How well do first-principles methods describe Cu12Sb4S13 (I-43m)?

Formation energy
- calculated, HSEsol: -0.324 eV/atom
- calculated, MS2: -0.159 eV/atom
- calculated, DFT-PBE: -0.23 eV/atom
- calculated, DFT-r2SCAN: -0.311 eV/atom
- calculated, revPBE+D3: -0.195 eV/atom
- calculated, DFT (LDA): -0.27 eV/atom
- calculated, LAK: -0.361 eV/atom
- calculated, RPBE: -0.184 eV/atom
- calculated, r2SCAN+rVV10: -0.309 eV/atom
- calculated, DFT-PBEsol: -0.25 eV/atom
- calculated, DFT-HSE06: -0.311 eV/atom
- calculated, PBE0: -0.311 eV/atom
- calculated, PBE+D3: -0.223 eV/atom
- calculated, r2SCAN-L: -0.291 eV/atom
- expt.: -929.8 kJ/mol, or -0.3323 eV/atom (formation enthalpy, powder, 298 K, EMF with a Cu+ solid electrolyte)
- expt.: -929 kJ/mol, or -0.332 eV per atom (formation enthalpy, at 298 K, by electromotive force measurements)

Volume
- calculated, HSEsol: 18.56 Å³/atom
- calculated, DFT-PBE: 19.33 Å³/atom
- calculated, DFT-r2SCAN: 18.87 Å³/atom
- calculated, optB86b-vdW: 18.86 Å³/atom
- calculated, rVV10: 19.67 Å³/atom
- calculated, rev-vdW-DF2: 18.97 Å³/atom
- calculated, PBE0: 19.34 Å³/atom
- calculated, DFT-HSE06: 19.4 Å³/atom
- calculated, BLYP: 21 Å³/atom
- calculated, DFT (LDA): 17.58 Å³/atom
- calculated, DFT-PBEsol: 18.18 Å³/atom
- calculated, PBE+D3: 18.32 Å³/atom
- calculated, r2SCAN-L: 19.11 Å³/atom
- calculated, vdW-DF3-opt2: 18.84 Å³/atom
- expt.: 19.00 Å³/atom (295 K, diffraction)

Poisson's ratio
- calculated, BEEF-vdW: 0.375
- calculated, BLYP: 0.361
- calculated, vdW-DF2: 0.349
- expt.: 0.34 (tetrahedrite)

Young's modulus
- calculated, BEEF-vdW: 35.9 GPa
- calculated, vdW-DF2: 42.1 GPa
- calculated, BLYP: 38.9 GPa
- expt.: 34 GPa (tetrahedrite)

Density
- calculated, DFT-r2SCAN: 5.06 g/cm³
- expt.: 4.9 g/cm³ (tetrahedrite)

Lattice constant a
- calculated, DFT-r2SCAN: 10.31 Å
- calculated, AM05: 10.2 Å
- calculated, vdW-DF-cx: 10.23 Å
- calculated, DFT-HSE06: 10.4 Å
- calculated, vdW-DF2: 10.79 Å
- calculated, DFT (LDA): 10.06 Å
- calculated, r2SCAN+rVV10: 10.25 Å
- calculated, DFT-PBEsol: 10.18 Å
- calculated, r2SCAN+D4: 10.25 Å
- calculated, B3LYP: 10.62 Å
- calculated, PBE0: 10.39 Å
- calculated, DFT-PBE: 10.39 Å
- calculated, r2SCAN-L: 10.35 Å
- calculated, optB86b-vdW: 10.3 Å
- expt.: 10.327 Å (tetrahedrite, 298 K, X-ray diffraction)
- expt.: 10.323 Å (tetrahedrite)
- expt.: 10.34 Å (tetrahedrite)

Bulk modulus
- calculated, BEEF-vdW: 48 GPa
- calculated, BLYP: 46.6 GPa
- calculated, vdW-DF2: 46.7 GPa
- expt.: 56.4 GPa (cubic tetrahedrite, low-pressure region, synchrotron X-ray diffraction in diamond anvil cell)